At the r2SCAN level, neutral nickel on the silicon site in CaNi3Si2 [P6/mmm] (supercell of 36 atoms) shows a mean radial shift ⟨Δr⟩ of the defect's first neighbours (negative if inward) of 0.066 Å and a maximum host-atom displacement of 0.070 Å.
At the r2SCAN level, In2MnZr2Se6 [C2/m] (remark: doubtful: the gap is so narrow that the bands may be inverted) shows a hole eff. mass (directional harmonic avg.) of 0.286 m_0.
According to r2SCANh, a neutral Lu interstitial in Ra2LuSbO6 [Fm-3m] (30-atom cell) has a calculated largest energy gap near the Fermi level of 2.701 eV, a calculated HOMO-LUMO gap of 0.000 eV and a maximum site-projected spin moment of 0.092 Bohr magnetons.
At the r2SCAN level, Mg2Cd3SSe4 [Imm2] shows a unit-cell parameter a of 4.250 Å, a b-axis length of 21.21 Å and a lattice constant c of 6.008 Å.
At the vdW-DF-C09 level, Li2AgAsSe2S2 [Fmm2] shows a ΔEf of -0.54 eV per atom.
At the PBEsol+D3 level, Mg2HgS3 [Fdd2] (remark: doubtful: it includes the strain energy of another functional's geometry) shows a ΔEf of -1.07 eV per atom.
According to PET-MAD-S 1.6 (machine-learned potential), Ag8Au2Sn2Bi3Sb [Fmm2] has an ω_max(Γ) of the simulation cell of 122.5 1/cm.
According to r2SCAN, potassium substituting for strontium in SrB6 [Pm-3m] (1 in every 8 substituted) has an energy of substitution of 2.63 eV.
According to vdW-DF-C09, the V3Cu (0 1 0) surface [Cmmm] (t_film = 5.8 Å) has a calculated VBM–CBM gap of 0.00 eV.
At the mTASK level, a 2D form of Pt3SeS5 [Cm] (thickness 1 layer) shows a calculated Eg^dir of 2.419 eV.
According to r2SCAN, the AgAt (1 1 0) surface [F-43m] (t_film = 9.4 Å) has an electron affinity of 3.94 eV.
At the PBEsol level, CuPd7Ag10 [Cm] (middle dopant pair) (remark: doubtful: the reference from which the result counts may be unsound) shows a defect pairing energy (negative when pairing is favourable) of 0.043 eV.
At the OFR2 level, BaIrGa2 [R-3m] shows a calculated VBM–CBM gap of 0.00 eV.
According to PBEsol, RhNiCu2 [R-3m] (remark: without LO-TO splitting) has a highest phonon wavenumber at q = 0 (without LO–TO splitting) of 289 1/cm.
At the HSE12+SOC level, the (100) surface of Hf2Zr2Nb3N7 [C2/m] (9.9 Å film) (remark: doubtful: it includes the strain energy of another functional's geometry) shows a surface energy per unit area of 2.18 J/m^2.
According to HSE06, the RbVO3 (0 1 0) surface [Pbcm] (t_film = 22.6 Å) has a calculated Eg^dir of 4.425 eV. As measured, bulk RbVO3 (Pbcm) has a band gap of 3.1 eV (powder, 295 K, diffuse reflectance).